We ran OFR2 on cubic TaRu$_{2}$In (Fm$\bar{3}$m, No. 225) and found that its calculated band gap is 0.00 eV.
We ran DFT (PBEsol) on GeC (R-3m) and found that its calculated band gap is 0.36 eV.
When monoclinic La$_{3}$Y$_{3}$P$_{2}$As$_{4}$ (C2, No. 5) is calculated with DFT (r2SCAN), the calculated band gap is 0.00 eV.
We ran B3LYP on cubic BaZrO$_{3}$ (Pm$\bar{3}$m, No. 221) (relaxed from Pm-3m) and found that its calculated band gap is 5.11 eV. When BaZrO3 (Pm-3m) is measured, the band gap is 5.0 eV (perovskite, powder, optical spectroscopy).
When monoclinic MnPt$_{2}$Co$_{3}$ (C2/m, No. 12) (uniaxial [010] strain of -0.75%) is calculated with DFT (r2SCAN), the calculated band gap is 0.00 eV.
We ran HSE06+D3(BJ) on Pb4H6Cl10Si4 (P-1) (at 4.5 GPa) and found that its calculated band gap is 2.25 eV.
We ran N12-SX on SrAg2SnS4 (I222) (-2.4% uniaxial strain along [010], other dimensions held) and found that its calculated band gap is 1.10 eV.
We ran r²SCAN+rVV10 on α-MoO3 (Pnma) and found that its calculated band gap is 2.25 eV. In experiments on MoO3 (Pnma), the optical gap is 3.0 eV (optical absorption).
When InBi (P4/nmm) (-2.4% biaxial strain in the (100) plane) is calculated with hybrid DFT (HSE06), the calculated band gap is 0.00 eV.
We ran PBEsol+DMFT on CoNi6Sb (P4/mmm) (+1% biaxial strain in the (110) plane) and found that its calculated band gap is 0.00 eV.
We ran EV93 on rhombohedral VMoF$_{6}$ (R$\bar{3}$, No. 148) and found that its calculated band gap is 0.15 eV.
When tetragonal Mg$_{2}$HfPb (P4/mmm, No. 123) (+6.75% shear deformation between [100] and [001]) is calculated with HISS, the calculated band gap is 0.00 eV.